First-principles data

NaScZn4N4 in P2/m, neutral N vacancy (next to 1 Na, 2 Sc and 4 Zn), 30-atom cell, from the pure elements; r2SCAN+D3(BJ)-ATM (remark: doubtful: it includes the strain energy of another functional's geometry); E_form 2.58 eV
Li2In2SeS3 in C2, Se_S× center (site 2 of 2), 48 atoms per supercell, pure elements as reference; DFT-r2SCAN; E_form 0.23 eV
BaPbF2ClI in Pm; DFT-PBEsol; formation energy from the elements -2.42 eV atom⁻¹
Be2Cu in Fd-3m, Pd substituting for Cu, 25% Pd; DFT-r2SCAN; density of states within about 0.4 eV of the Fermi energy 0.169 states/eV per atom
Na2LiTlTe3 in P4/mmm; MACE-MPA-0 (machine-learned potential); formation energy from the elements -0.56 eV atom⁻¹
(010) ScAlN2 surface in Pmmn, film 8.7 angstroms in thickness; DFT-PBEsol; calculated bandgap 1.02 eV
PbHgS2 in R3m, Hg_Pb× center, 28 atoms per supercell, pure elements as reference; DFT (LDA) (remark: doubtful: it includes the strain energy of another functional's geometry); E_form 0.69 eV
(110) HfSiO4 surface in F-43m, film 5.8 angstroms in thickness; DFT-PBEsol (remark: doubtful: it includes the strain energy of another functional's geometry); surface energy per unit area 0.52 J m-2
CoNiSi4 in R-3m, Si_Ni× center, supercell size: 24 atoms; DFT-r2SCAN; density of states within about 0.4 eV of the Fermi energy 0.237 states/eV per atom
W3MoS5Se3 in Cm, Vac_S× center (site 5 of 5), 24 atoms per supercell, pure elements as reference; PET-OMat-S+D3(BJ) (machine-learned potential); E_form 3.62 eV
(110) BaSrF2Cl2 surface in Imma, film 4.3 angstroms in thickness; PBE+D4; electron affinity 2.00 eV
Ge2CSi3N8 in Pm; DFT-PBEsol (remark: doubtful: the cell and its end members may not have kept one structure); Ge3Si3N8–C3Si3N8 mixing energy (Pm endmembers as reference) -5.187 meV per atom
orthorhombic MgSiN2 in Pna21, (010) surface, 16.2 Å film; LAK; calculated minimum direct energy gap 3.727 eV; vs lab value: MgSiN2 (Pna21): smallest direct gap = 6.35 eV (film, optical transmittance)
GaS in R3m, ultrathin sheet, 2-layer-thick film; HSE06@PBE; electron affinity 3.61 eV
Zn4S3Se in Cm; DFT (LDA) (remark: doubtful: it includes the strain energy of another functional's geometry); formation energy from the elements -0.86 eV atom⁻¹
(11-20) KO3Br surface in R3m, film 17.8 angstroms in thickness; DFT (LDA); electron affinity 2.79 eV
(001) CaBi2 surface in Cmcm, film 11.3 angstroms in thickness; DFT (LDA); work function φ 4.13 eV
HfSnS4 in Pc; DFT-PBEsol; isotropic aggregate V_S 2.607 km/s; elastic Debye temperature θ_D 319.9 K
(001) Ta2B surface in Pbcn, film 11.3 angstroms in thickness; DFT-PBEsol; work function φ 3.79 eV
Sb2SeTe2 in Cm; PET-MAD-S 1.6+D3(BJ) (machine-learned potential); formation energy from the elements -0.19 eV atom⁻¹
(10-10) 2H-SiC surface, 10.7 Å thick hydrogen-passivated film; DFT-PBEsol; valence band maximum below the vacuum level 4.94 eV
Bi4TeSe2 in C2/m; DFT-HSE06 (remark: doubtful: it includes the strain energy of another functional's geometry); Bi4Te3–Bi4Se3 mixing energy (R-3m endmembers as reference) 22.30 meV per atom
CoNiGeSi in Pmc21; PET-OMat-S (machine-learned potential); shear modulus (VRH average) 69.42 GPa; Young's modulus (Voigt–Reuss–Hill average) 182.1 GPa; Poisson's ratio (Hill) 0.311; v_L (polycrystal) 5.959 km/s; isotropic aggregate V_S 3.118 km/s; elastic Debye temperature θ_D 445.1 K
Al in Fm-3m, (111) surface, 7.0 Å film; EAM (force field); surface energy per unit area 0.87 J m-2; vs lab value: Al (Fm-3m): mean surface energy = 1.12 J/m²
(311) Cu surface in Fm-3m, film 14.0 angstroms in thickness; DFT-PBE; work function φ 4.12 eV; vs lab value: work function = 4.42 eV ((311) face)
(010) Si2CGe surface in Cm, film 5.2 angstroms in thickness; DFT-PBEsol; surface energy per unit area 0.99 J m-2
(010) baddeleyite-type NbNO surface, film 7.5 angstroms in thickness; DFT-PBEsol; electron affinity 2.27 eV
PbSnI6 in R3; PBE+D3(BJ); formation energy from the elements -0.77 eV atom⁻¹
wurtzite AlN in P63mc, In_Al center, site fraction 1/18; HSE06@PBE; calculated largest energy gap near the Fermi level 5.044 eV; calculated HOMO-LUMO gap 5.044 eV; vs lab value: undoped AlN (hexagonal, P63mc): band gap = 6.0 eV
Y2PBrCl2 in Pmmm; DFT-PBEsol; calculated bandgap 0.00 eV
Sr2NbTiO6 in P4/mmm, Vac_O× center (next to 2 Nb), supercell size: 30 atoms; DFT (LDA); density of states within about 0.4 eV of the Fermi energy 0.280 states/eV per atom
(001) monoclinic HfO2 surface in P21/c, film 5.2 angstroms in thickness; DFT-r2SCAN; electron affinity 2.62 eV; vs lab value: HfO2 (phase not stated): electron affinity = 2.5 eV